According to PBE, Eu2 Ge1 [#62] has a volume of 30 Å³/atom. Experimentally, Eu2 Ge1 (Pnma) has a volume of 31.35 Å³/atom (diffraction).
At the r2SCAN level, Rh1 Sb1 Te1 [#29] shows a volume of 22 Å³/atom.